NiCo2RuSi2 [P3m1, No. 156] / DFT-LDA (remark: without LO-TO splitting) / highest-frequency Γ mode without LO–TO splitting: 387 cm-1
AlAgS2 [P3m1, No. 156] / hybrid DFT (HSE06) / lattice parameter a: 3.519 Å / c lattice constant: 6.858 Å / crystallographic density Dx: 4.492 g/cm3 / average nearest-neighbor distance ⟨dNN⟩: 2.413 Å [measured: a = 3.5, c = 6.84 Å (diffraction); AlAgS2 (chalcopyrite, I-42d): density = 3.94 g/cm³]
In2AgAu9 [I4/mmm, No. 139], I4/mmm ordered phase, 56% dissimilar pairs / DFT (PBEsol) / V/N: 17.5 Å3/atom
Hg2PdTa [P4/mmm, No. 123] / MS-PBEl / DOS within ~0.2 eV of EF: 1.047 states/eV per atom / mean Fermi speed: 3.231 10⁵ m/s
LaCaSe2 [P4/mmm, No. 123] / HSEsol+SOC / V/N: 26.5 Å3/atom
RbBrF2 [R-3m, No. 166] / hybrid DFT (HSE06) / E_form: -1.83 eV per atom
AgC6F5 [Cmcm] / GW (G0W0 from r2SCAN) / computed minimum direct band gap: 5.479 eV
Cu2SnGeO6 [Pmm2], -1.5% biaxial strain in the (001) plane, other dimensions held / OFR2 / computed band gap: 0.00 eV
NbSnVS6 [R3, No. 146] / r2SCAN+D3(BJ) / total magnetic moment per atom: 0.14 μB/atom
C8H20AsLiO4 [C2/c], at 12 GPa / rVV10 (remark: doubtful: two programs disagree under rVV10) / highest spin moment of any atom: 0.762 μ_B
NbBiPb2O6 [C2/m, No. 12] / DFT (PBEsol) / computed minimum direct band gap: 1.754 eV
TaMo15 [Pm-3m], +1.5% biaxial strain in the (001) plane, other dimensions held / EAM (force field) / strain energy per atom: 13.00 meV per atom / average in-plane stress (tensile positive): 8.509 GPa